Computed values

## KLiTaNbO6 (space group R3)
GGA-PBEsol results
formation energy: -2.63 eV per atom

## ZrSSe (space group No. 164)
PET-OMat-S+D3(BJ) (machine-learned potential) results
bulk modulus: 39 GPa

## anti-La2O3-type Mg₃Sb₂
PET-OMAD-S (machine-learned potential) results
formation energy: -0.38 eV per atom
measured: formation enthalpy = -300 kJ/mol (hexagonal, 298 K)

## Cd2MnZnS4 (space group Cm)
MACE-MPA-0 (machine-learned potential) results
remark: without LO-TO splitting
highest zone-center phonon frequency: 300 cm⁻¹

## LiLaV₂O₇ (space group No. 119), under uniaxial strain of +2% in the [110] direction
r²SCAN results
volume: 11.7 Å³ per atom

## rock-salt BaSe (space group No. 225)
PW91 results
volume: 37.0 Å³ per atom
measured: volume = 35.94 Å³/atom (diffraction)

## W (space group No. 229)
GGA-PBE results
elastic constant C44: 141.5 GPa
Poisson's ratio (Hill average): 0.291
longitudinal speed of sound in a polycrystal: 5.143 km/s
transverse speed of sound in a polycrystal: 2.791 km/s
elastic Debye temperature: 366.9 K
measured: C44 = 160.6 GPa (bcc, 298 K), Poisson's ratio = 0.28 (bcc), longitudinal speed of sound = 5220 m/s (298 K, annealed), transverse speed of sound = 2887 m/s (293 K, annealed), Debye temperature = 400 K (bcc)

## Fe₃C (space group No. 62), ε_biax = +0.75% in the (100) plane
MACE-MPA-0 (machine-learned potential) results
volume: 9.6 Å³ per atom
measured: unstrained Fe3C (Pnma): volume = 9.67 Å³/atom (100 K, diffraction)

## HfNb₂VC₄ (space group No. 160)
DFT-LDA results
remark: doubtful: it includes the strain energy of another functional's geometry
formation energy: -0.70 eV per atom

## ordered Si₀.₅Ge₀.₅ (space group No. 166)
DFT-LDA results
density: 4.030 g/cm³
mean distance to the nearest neighbour: 2.354 Å
lattice constant a: 3.888 Å
lattice constant c: 19.02 Å
mean distance from the Ge site to its 4 nearest neighbours: 2.393 Å

## YIn₂N₃ (space group No. 71)
GGA-PBEsol results
remark: doubtful: the gap is so narrow that the bands may be inverted
hole mass (harmonic mean over directions): 0.452 m_e

## ordered Mg₀.₅Zn₀.₅S₀.₅Se₀.₅ (space group No. 156)
GGA-PBE results
lattice constant a: 4.038 Å
lattice constant c: 26.48 Å
density: 3.566 g/cm³
mean distance to the nearest neighbour: 2.448 Å
shortest distance from Mg to its first shell of neighbours: 2.459 Å
longest distance from Mg to its first shell of neighbours: 2.590 Å

## Zn₂GaSi (space group No. 225)
GGA-PBE results
remark: doubtful: the k-mesh, or the interpolation on it, may be too coarse
density of states within about 0.2 eV of the Fermi level: 0.416 states/eV per atom
mean Fermi velocity: 10.68 10⁵ m/s

## Mg₂ZnO₃ (space group No. 164), ε_biax = -1% in the (0001) plane
GGA-PBEsol results
remark: doubtful
hole mass (harmonic mean over directions): 2.199 m_e

## ordered In₀.₈₇₅Ga₀.₁₂₅Te₀.₁₂₅Se₀.₈₇₅ (space group No. 156)
rev-vdW-DF2 results
volume: 29.9 Å³ per atom

## ordered ScAl₀.₅Ga₀.₅Sb₂ (space group No. 123)
GGA-PBE results
formation energy: -0.37 eV per atom

## Hg2MgSeTe2 (space group I-4m2)
SevenNet-l3i5 (machine-learned potential) results
remark: without LO-TO splitting
highest zone-center phonon frequency: 241 cm⁻¹

## Pt2Ru2GeSi3 (space group Pm), +3% biaxial strain in the (001) plane, other dimensions held
r²SCAN results
energy relative to the unstrained cell: 33.62 meV/atom
mean in-plane stress, positive in tension: 11.55 GPa

## NbNiGe₂Si₂ (space group No. 5)
PET-OMAD-S (machine-learned potential) results
volume: 14.5 Å³ per atom

## TiTaO₄ (space group No. 36), at a pressure of 5 GPa
GGA-PBEsol results
density of states within about 0.4 eV of the Fermi level: 0.395 states/eV per atom
spin polarisation near the Fermi level: 60.10 %
largest spin moment on one atom: 0.809 μB

## alpha-quartz BeF₂, ε_biax = +0.75% in the (0001) plane
GGA-PBEsol results
volume: 11.4 Å³ per atom
measured: unstrained BeF2 (P3121): volume = 11.21 Å³/atom (100 K, diffraction)

## Mo₃ReS₈ (space group No. 25), under uniaxial strain of +1% in the [010] direction
PBE+D3(BJ) results
longest distance from Mo to its first shell of neighbours: 2.439 Å

## Y₂CrMnO₆ (space group No. 187), ε_biax = -2.4% in the (10-10) plane
GGA-PBE results
lattice constant c: 11.38 Å
density: 5.093 g/cm³
mean distance to the nearest neighbour: 1.985 Å
shortest distance from Y to its first shell of neighbours: 2.249 Å
longest distance from Y to its first shell of neighbours: 2.289 Å
strain normal to the (10-10) plane: 2.633 %

## ordered CeSn₀.₅Si₀.₅O₄ (space group No. 119), ε_biax = -1% in the (110) plane
SevenNet-0 (machine-learned potential) results
volume: 14.2 Å³ per atom

## AgScBr₄ (space group No. 166)
PBE+D3(BJ) results
density of states within about 0.2 eV of the Fermi level: 0.996 states/eV per atom

## La₂Au₄CdGe (space group No. 166), ε_biax = +1.6% in the (10-10) plane
GGA-PBEsol results
energy relative to the unstrained cell: 2.241 meV/atom
mean in-plane stress, positive in tension: 1.158 GPa

## HfV₄S₅Se₅ (space group No. 156), at a pressure of 4 GPa
rSCAN results
calculated band gap: 0.00 eV

## CdCl₂ (space group No. 166), ε_biax = +4.5% in the (0001) plane
DFT-LDA results
volume: 24.1 Å³ per atom
measured: unstrained CdCl2 (R-3m): volume = 24.94 Å³/atom (diffraction)

## ζ-Fe2N-type W₂C, ε_biax = -0.8% in the (001) plane
MACE-MPA-0 (machine-learned potential) results
energy relative to the unstrained cell: 2.713 meV/atom
mean in-plane stress, positive in tension: -4.315 GPa

## ordered Al₀.₅Ga₀.₅As (space group No. 115), ε_biax = +1.6% in the (001) plane
GGA-PBEsol results
energy relative to the unstrained cell: 3.793 meV/atom
mean in-plane stress, positive in tension: 1.683 GPa

## Fe₅Co₄Pd (space group No. 123)
EAM (force field) results
remark: doubtful: it relaxed to a cell whose proportions differ from the given one's by over 8%
shear modulus (Hill average): 62.03 GPa
Young's modulus (Hill average): 167.1 GPa
elastic constant C11: 223.2 GPa
elastic constant C12: 168.3 GPa
elastic constant C13: 167.5 GPa
elastic constant C33: 195.1 GPa

## Li3AuBr4 (space group I4/mmm)
GGA-PBE results
formation energy: -1.17 eV per atom